Calculated properties

crystal & space group & case & measured & theory & remark & result \\
\hline
CoNi2Ga & P4/mmm & uniaxially strained by -3% along [001], zero transverse strain & - & HSE06 & - & D(E) averaged from about 0.2 eV below to about 0.2 eV above E_F 0.239 states/eV per atom; spin polarisation of the electronic states near the Fermi level 10.74 %; maximum atom-resolved spin moment 1.773 Bohr magnetons \\
epsilon-Ag3Sn & - & - & - & HISS & - & D(E) averaged from about 0.2 eV below to about 0.2 eV above E_F 0.203 states/eV per atom \\
KLi2P & Pmmn & - & - & r2SCAN & - & conduction-band effective mass 0.34 mₑ \\
LaYPtPd & Amm2 & - & - & PBEsol & without LO-TO splitting & top zone-centre optical mode 154 1/cm \\
ordered Al0.25Ga0.75O & P1 & - & - & r2SCAN & - & conduction-band effective mass 0.31 mₑ \\
ZrInAl2 & I-4m2 & - & - & WC & - & formation energy from the elements -0.40 eV atom⁻¹ \\
high-pressure δ-vanadia & - & biaxially strained by +3% in the (010) plane & unstrained V2O5 (Pmmn): smallest direct gap 2.3 eV (powder, diffuse reflectance) & PBEsol & - & calculated E_g^dir 1.445 eV \\
TaMoVCrC2 & P4mm & - & - & PBEsol & without LO-TO splitting & top zone-centre optical mode 716 1/cm \\
Nb3Au & Pm-3n & biaxially strained by -1.5% in the (111) plane & unstrained Nb3Au (Pm-3n): band gap 0 eV (a metal, no gap) & LDA & - & calculated band gap E_g 0.00 eV \\
HP3-silicon(IV) sulfide & - & - & volume 21.34 Å³/atom (diffraction) & PBEsol & - & volume 21.6 Å³/atom \\
CuAl7 & Fm-3m & - & - & r2SCAN & - & λ 0.393; 300 K electron mean free path 14.80 nm \\
Ag3NbS2TeSe & Cm & biaxially strained by -1% in the (001) plane & - & r2SCAN & - & lowest q = 0 optical phonon frequency ν_opt (minus sign if imaginary) 38.27 1/cm; relative permittivity ε_r (electronic contribution, averaged over directions) 5.524; static refractive index n(0) averaged over directions 2.350 \\
RbKNaRhH6 & P3m1 & - & - & PBEsol & - & volume 16.9 Å³/atom \\
HfW3B4 & Pmm2 & - & - & PBEsol & - & calculated band gap E_g 0.00 eV \\
Al2Te5 & Cc & at the lattice parameters of In2Te5 & - & rVV10 & - & lowest q = 0 optical phonon frequency ν_opt (minus sign if imaginary) 15.61 1/cm \\
La4Pd2Zn2BC & I4/mmm & - & - & r2SCAN & - & lattice parameter a 7.610 Å; cell parameter along the c axis 8.063 Å; ρ_calc 6.558 g/cc; average nearest-neighbour interatomic distance 2.490 Å; shortest B–neighbor distance in the first coordination shell 1.941 Å; first-shell B bond distance (max.) 1.941 Å \\
ordered AlAs0.5Sb0.5 & P-4m2 & - & - & PET-MAD-S 1.6 (machine-learned potential) & - & Hill shear modulus 33.23 GPa; VRH Young's modulus 83.66 GPa; elastic stiffness coefficient c11 107.3 GPa; elastic stiffness coefficient c12 22.72 GPa; elastic stiffness coefficient c13 42.82 GPa; elastic stiffness coefficient c33 88.90 GPa \\
HfW3C2As2 & P3m1 & at the lattice parameters of HfTa3C2As2 & - & r²SCAN+rVV10 & - & D(E) averaged from about 0.2 eV below to about 0.2 eV above E_F 0.466 states/eV per atom \\
Fe2O3 (iron sesquioxide) & R-3c & - & volume 10.06 Å³/atom (diffraction) & PBEsol & doubtful: two programs disagree under PBEsol & volume 8.4 Å³/atom \\
Y2ScAlS6 & R3 & - & - & PBEsol & - & lowest q = 0 optical phonon frequency ν_opt (minus sign if imaginary) 95.27 1/cm; relative permittivity ε_r (electronic contribution, averaged over directions) 7.521; static refractive index n(0) averaged over directions 2.743; optical birefringence (extraordinary minus ordinary) 0.005 \\
Pb3Zn2Se2Te3 & Cm & - & - & rev-vdW-DF2 & - & conduction-band effective mass 0.21 mₑ \\
HgZn2S2Te & P3m1 & - & - & Stillinger-Weber (force field) & without LO-TO splitting & top zone-centre optical mode 442 1/cm \\
MgIrZn2 & P4/mmm & - & - & HISS & - & D(E) averaged from about 0.2 eV below to about 0.2 eV above E_F 0.324 states/eV per atom; Fermi velocity averaged over the Fermi surface 7.671 10⁵ m/s \\
WMoSiN & Pmm2 & - & - & PET-MAD-S 1.6 (machine-learned potential) & - & volume 12.8 Å³/atom \\
Mn2CdSi & P4/mmm & - & - & LDA+SOC & - & net spin moment 1.07 μB per atom \\
Sc6AlGaN2 & Fm-3m & - & - & r2SCAN & - & D(E) averaged from about 0.4 eV below to about 0.4 eV above E_F 0.431 states/eV per atom; maximum phonon frequency at Γ (simulation cell) 519.3 1/cm; E_mix (ref. Sc3GaN and Sc3AlN, both Pm-3m) 0.718 meV atom⁻¹ \\
ordered Si0.5Ge0.5 & P-3m1 & biaxially strained by +0.75% in the (0001) plane & - & HSE06 & - & lattice parameter a 3.936 Å; cell parameter along the c axis 6.441 Å; ρ_calc 3.870 g/cc; average nearest-neighbour interatomic distance 2.404 Å; shortest Ge–neighbor distance in the first coordination shell 2.416 Å; first-shell Ge bond distance (max.) 2.431 Å \\
ordered AlP0.25As0.5Sb0.25 & P-42m & - & - & SCAN+rVV10 & - & formation energy from the elements -0.48 eV atom⁻¹ \\
Co4CuAgAl2 & Cmmm & - & - & EAM (force field) & - & θ_D from elastic constants 332.7 K \\
Ge5Sn & P-3m1 & - & - & PET-OMAD-S (machine-learned potential) & metallic, and in good metals electrons carry most of the heat; the lattice part leaves out scattering by electrons, so may be too high & Tr(κ_L)/3 at 300 K 12.86 W m-1 K-1; lattice thermal conductivity perpendicular to the c axis at 300 K 14.35 W m-1 K-1; phonon thermal conductivity along the c-axis at 300 K 9.892 W m-1 K-1; Tr(κ_L)/3 at 300 K with zero isotopic mass variance 13.69 W m-1 K-1 \\
PtNi & R-3m & +0.5% biaxial strain in the (11-20) plane & unstrained Ni0.5Pt0.5 (alloy, Fm-3m): saturation moment per atom 0.22 μB (average moment per atom) & PBEsol & - & net spin moment 0.48 μB per atom \\
Ag3PS4 & P-43m & - & - & HSE06 & - & elastic stiffness coefficient c44 15.55 GPa; ν_H 0.374; longitudinal wave speed c_L in a polycrystal 3.933 km s⁻¹; S-wave velocity of the polycrystalline material 1.763 km s⁻¹; θ_D from elastic constants 210.7 K \\